CoPt2Ni (P3m1, #156); LAK; net magnetization 0.89 μ_B/atom
Ag2Mn2O3 (P43212, #96); r2SCAN; net magnetization 0.00 μ_B/atom
CaFeSi2O6 hedenbergite, -1.5% strain applied along the [001] axis; PBEsol; net magnetization 0.40 μ_B/atom
Co2WMoO8 (P2, #3); PBEsol; net magnetization 0.50 μ_B/atom
Sr3TiRu2O9 (Cmmm, #65), +2.25% strain along [100], no Poisson relaxation; PBE; net magnetization 0.24 μ_B/atom
MnVSb2Br2 (Pm, #6); LDA (remark: doubtful: the cell isn't fully relaxed); net magnetization 0.66 μ_B/atom
HfMn6Sn6 (P6/mmm, #191), ferromagnetic; PBEsol; net magnetization 0.98 μ_B/atom
Al5Co2MnPtNi (Pm, #6); PBE; net magnetization 0.09 μ_B/atom
CoFePt2Ni4 (Pmmm, #47), -1.6% (001) biaxial strain; PBE; net magnetization 1.02 μ_B/atom
Co3Ni4Cu3 (P3m1, #156), -3% (0001) biaxial strain; r2SCAN; net magnetization 0.79 μ_B/atom
Ba2Zr2Ni3O8 (I4/mmm, #139); PBE; net magnetization 0.05 μ_B/atom
Cs2CuV3F12 (C2/m); r2SCAN; net magnetization 0.11 μ_B/atom
CoNi6Cu (P4/mmm, #123), +1.6% strain applied along the [001] axis; r2SCAN; net magnetization 0.71 μ_B/atom
Ba2Cu2CrO5 (Immm); PBE+U; net magnetization 0.00 μ_B/atom
VNbO4 (P-4m2, #115); SCAN; net magnetization 0.33 μ_B/atom
NiFe (Pmmn), -2% biaxial strain in the (001) plane; PBEsol; net magnetization 1.54 μ_B/atom; vs expt.: unstrained Fe0.5Ni0.5 (alloy, Fm-3m): saturation moment per atom 1.69 μB (experimental value quoted from Swartzendruber et al.)
V3GeSe8, sheet, +1.2% biaxial strain in its plane; LDA; net magnetization 0.00 μ_B/atom
Cr2MoO9 (Cmmm), on the lattice of W2MoO9; TPSS; net magnetization 0.03 μ_B/atom
FeVO4 (Cmcm, #63); PBE (remark: not the ground state); net magnetization 0.83 μ_B/atom
layered Li2MnO3 (C2/m), +3% biaxial strain in the (001) plane; LDA; net magnetization 0.00 μ_B/atom
Mn2GaAlGe2 (P4mm, #99), -1.6% (110) biaxial strain; PBE; net magnetization 0.57 μ_B/atom
MnFeTe2 (P-3m1, #164), +0.5% (0001) biaxial strain; PBE; net magnetization 1.18 μ_B/atom
Co3Fe (Pm-3m, #221); r2SCAN; net magnetization 2.03 μ_B/atom
MnFe3B4 (Pm, #6), +1% (001) biaxial strain; LDA; net magnetization 0.65 μ_B/atom